First-principles data

ZrS2 (P21/c) / DFT-PBEsol (remark: without LO-TO splitting) / highest-frequency Γ mode without LO–TO splitting: 395 cm-1 [measured: ZrS2 (1T trigonal, P-3m1): highest zone-centre phonon 334 cm⁻¹ (300 K, micro-Raman spectroscopy)]
HgZn5S6 (P3m1) / SevenNet-0 (machine-learned potential) (remark: without LO-TO splitting) / highest-frequency Γ mode without LO–TO splitting: 305 cm-1
PbSnGe2 (Pmm2) / PET-OMat-S (machine-learned potential) (remark: without LO-TO splitting) / highest-frequency Γ mode without LO–TO splitting: 128 cm-1
GeSi4C5 (R3m) / SevenNet-l3i5 (machine-learned potential) (remark: without LO-TO splitting) / highest-frequency Γ mode without LO–TO splitting: 1264 cm-1
Sn2CGe (Pmn21) / MACE-MPA-0 (machine-learned potential) (remark: without LO-TO splitting) / highest-frequency Γ mode without LO–TO splitting: 456 cm-1
CdHgS2 (P3m1), -1.2% biaxial strain in the (10-10) plane / Stillinger-Weber (force field) (remark: without LO-TO splitting) / highest-frequency Γ mode without LO–TO splitting: 375 cm-1
MoWSe4, 2D slab / optB88-vdW (remark: without LO-TO splitting) / highest-frequency Γ mode without LO–TO splitting: 327 cm-1
Cu4NH (P-43m), (001) plane strained biaxially by +2.4% / PBE+D3(BJ) (remark: without LO-TO splitting) / highest-frequency Γ mode without LO–TO splitting: 1388 cm-1
TiO2 (P21/c), on the lattice of HfO2 / DFT-PBEsol (remark: doubtful: a control may not isolate what it is meant to, or may not be quite as described; without LO-TO splitting) / highest-frequency Γ mode without LO–TO splitting: 774 cm-1 [measured: unstrained TiO2 (rutile, P42/mnm): highest zone-centre phonon 826 cm⁻¹ (Raman)]
Ga2TeSe (R3m) / MACE-MPA-0+D3(BJ) (machine-learned potential) (remark: without LO-TO splitting) / highest-frequency Γ mode without LO–TO splitting: 264 cm-1
TaBiBa2O6 (Pmm2) / DFT-PBE (remark: without LO-TO splitting) / highest-frequency Γ mode without LO–TO splitting: 755 cm-1
pyrite FeSe2 / MACE-MPA-0 (machine-learned potential) (remark: without LO-TO splitting) / highest-frequency Γ mode without LO–TO splitting: 263 cm-1
Cd2MgTe3 (I-4m2) / DFT-PBE (remark: without LO-TO splitting) / highest-frequency Γ mode without LO–TO splitting: 252 cm-1
Ba2HfZrO6 (P4/mmm), at 1.5 GPa / DFT-PBEsol (remark: without LO-TO splitting) / highest-frequency Γ mode without LO–TO splitting: 745 cm-1
CdI2-type SnSe2 / DFT (LDA) (remark: without LO-TO splitting) / highest-frequency Γ mode without LO–TO splitting: 245 cm-1
Al2BiLaO6 (R32) / DFT-PBE (remark: without LO-TO splitting) / highest-frequency Γ mode without LO–TO splitting: 709 cm-1
WTa (Cmmm), (001) plane strained biaxially by -1.2% / rev-vdW-DF2 (remark: without LO-TO splitting) / highest-frequency Γ mode without LO–TO splitting: 199 cm-1
InS (P63/mmc) / PBE+D3(BJ) (remark: without LO-TO splitting) / highest-frequency Γ mode without LO–TO splitting: 291 cm-1 [measured: InS (Pnnm): highest zone-centre phonon 317.6 cm⁻¹ (single crystal, 300 K, Raman scattering)]
CuK5Sb2 (R-3m), (0001) plane strained biaxially by +2.4% / DFT-PBEsol (remark: without LO-TO splitting) / highest-frequency Γ mode without LO–TO splitting: 245 cm-1
MgZnO2 (R-3m), -2% uniaxial strain along [0001] / DFT-PBEsol (remark: without LO-TO splitting) / highest-frequency Γ mode without LO–TO splitting: 541 cm-1
PtS (P42/mmc), (001) plane strained biaxially by -0.75% / DFT-r2SCAN (remark: without LO-TO splitting) / highest-frequency Γ mode without LO–TO splitting: 475 cm-1
InAl3As4 (P-43m), -1% uniaxial strain parallel to [110] / DFT-PBE (remark: without LO-TO splitting) / highest-frequency Γ mode without LO–TO splitting: 354 cm-1
TaTi3Si4 (Pmmm) / PET-MAD-S 1.6 (machine-learned potential) (remark: without LO-TO splitting) / highest-frequency Γ mode without LO–TO splitting: 408 cm-1
LaNi3Sn2 (P6/mmm) / PET-OMat-S (machine-learned potential) (remark: without LO-TO splitting) / highest-frequency Γ mode without LO–TO splitting: 244 cm-1
TaAlO4 (R-3m) / PET-OMat-S+D3(BJ) (machine-learned potential) (remark: without LO-TO splitting) / highest-frequency Γ mode without LO–TO splitting: 693 cm-1
GeSi2 (I-4m2), +0.5% biaxial strain in the (001) plane / Tersoff (force field) (remark: without LO-TO splitting) / highest-frequency Γ mode without LO–TO splitting: 510 cm-1
BiSeCl (Pnma) / DFT-PBE (remark: without LO-TO splitting) / highest-frequency Γ mode without LO–TO splitting: 210 cm-1
Al2Mo (P4/mmm) / DFT-PBEsol (remark: without LO-TO splitting) / highest-frequency Γ mode without LO–TO splitting: 383 cm-1
Cd2BeS2Se (P3m1) / DFT-PBE (remark: without LO-TO splitting) / highest-frequency Γ mode without LO–TO splitting: 576 cm-1
SiO2 (P6422), +1.6% biaxial strain in the (0001) plane, other dimensions held / PET-MAD-S 1.6 (machine-learned potential) (remark: without LO-TO splitting) / highest-frequency Γ mode without LO–TO splitting: 1115 cm-1 [measured: unstrained SiO2 (P42/mnm): highest zone-centre phonon 966.2 cm⁻¹ (Raman)]
NbZrSrLiO6 (F-43m) / SevenNet-l3i5 (machine-learned potential) (remark: without LO-TO splitting) / highest-frequency Γ mode without LO–TO splitting: 875 cm-1
Al2Ga4P3As3 (P3m1) / SevenNet-l3i5 (machine-learned potential) (remark: without LO-TO splitting) / highest-frequency Γ mode without LO–TO splitting: 385 cm-1